Hf$_3$SSe$_5$, Te-for-S substitution in a sheet, 1 in 4 by optB88-vdW -> EA 5.12 eV
OSn (Pmn2$_1$), free-standing 2D crystal, 4 layers by PBEsol+D3(BJ) -> EA 3.42 eV [lab value: OSn (P4/nmm): electron affinity = 3.8 eV (printed film about 4 nm thick, UPS)]
rock-salt RbCl (Fm-3m), (001) surface, 13.1 Å film by DFT (PBE) -> EA 1.14 eV [lab value: RbCl (Fm-3m): electron affinity = 0.5 eV (film, photoelectric yield with synchrotron radiation)]
3C-SiC (F-43m), (110) surface, 7.7 Å film, hydrogen-capped by PBE+D3(BJ) -> EA 3.07 eV
α-cristobalite GaO$_4$P(110) surface, 5.0 Å film by DFT (PBEsol) -> EA 3.91 eV
RbBH4, (001) film, about 10 Å thick (on the ordered crystal's own axes), with F for the outermost H by optB88-vdW -> EA 0.77 eV
GaN$_3$Sc$_2$(001) surface (I4/mmm), 19.7 Å film by BLYP -> EA 2.94 eV
Hf$_2$S$_3$Se$_2$TeZr, free-standing 2D crystal by DFT-LDA -> EA 5.27 eV
zinc-blende ZnS (F-43m), (110) surface, 11.4 Å film by DFT (PBEsol) -> EA 3.67 eV [lab value: electron affinity = 3.8 eV ((110) face, photoemission ionisation energy minus band gap)]
MgO$_3$Zn$_2$(110) surface (Cmc2$_1$), 9.7 Å film by DFT (PBE) -> EA 3.84 eV
CdPbSSe(11$\bar{2}$0) surface (R3m), 8.0 Å film by DFT (PBEsol) -> EA 3.43 eV
ferroelectric LiO$_3$Ta(11$\bar{2}$0) surface, 5.1 Å film by PBE0@PBE -> EA 1.47 eV
Pb2SeTe (Pmc21), (010) surface, 15.0 Å film by DFT (PBEsol) -> EA 3.46 eV
AsIn$_3$Sb$_2$(100) surface (I$\bar{4}$m2), 6.8 Å film by WC -> EA 4.39 eV
ordered MoS$_{1.5}$Se$_{0.5}$ (C2/m), free-standing 2D crystal, 2 layers by r²SCAN+D3(BJ) -> EA 4.48 eV
BP (P6$_3$/mmc), free-standing 2D crystal, 1 layer by rev-vdW-DF2 -> EA 4.33 eV